DFT results

Formula, Symmetry, Case, experiment, Functional, Computed E_gap [eV]
Mg2Se4TeZn3, "R3m, #160", -, -, r2SCAN meta-GGA, 1.13
Nb2PtTa2, "Cm, #8", +2.4% uniaxial strain along [010], -, HSE06 hybrid DFT, 0.00
O6SbSr2Y, "C2/m, #12", -, -, GW (G0W0 from HSE06), 6.55
Au5Ta, "Amm2, #38", -, -, DFT-LDA, 0.00
MgNOSc, "P4/mmm, #123", at 6 GPa, -, HSE06 hybrid DFT, 1.97
HfO8Sn3, "P-4m2, #115", -1% uniaxial strain along [001], -, HSE06 hybrid DFT, 4.02
Ag4K3RbSe4, "I4mm, #107", -, -, HSE06 hybrid DFT, 1.37
S2W, "P6_3/mmc, #194", on the lattice of WSe2, unstrained S2W (P63/mmc): band gap 1.3 eV (approximate), GW (G0W0 from PBEsol), 1.09
H4La2S2Sr, "I4/mmm, #139", -, -, DFT (PBEsol), 0.92
KLi2RbSe2, "P4mm, #99", on the lattice of RbKLi2S2, -, GAM, 2.67
C2Na2Pd, "P-3m1, #164", -, "smallest direct gap 2.09 eV (powder, diffuse reflectance)", DFT-LDA, 0.65
CaGePPd2, "I4mm, #107", -, -, HSE06 hybrid DFT, 0.00
Cu2SSc2Te3, "C2, #5", +1% biaxial strain in the (100) plane, -, r²SCANh+SOC, 0.39
NaCl-type OSr, -, +0.8% biaxial strain in the (001) plane, unstrained OSr (Fm-3m): band gap 5.8 eV, r²SCAN+D3(BJ)-ATM, 3.74
wurtzite InP, "P6_3mc, #186", +3% shear strain between [11-20] and [0001], "InP (P63mc): band gap 1.42 eV (nanostructure, 300 K, photoluminescence)", HSE06 hybrid DFT, 1.38
Rh4Cu, I4/m, -, -, LDA (VWN), 0.00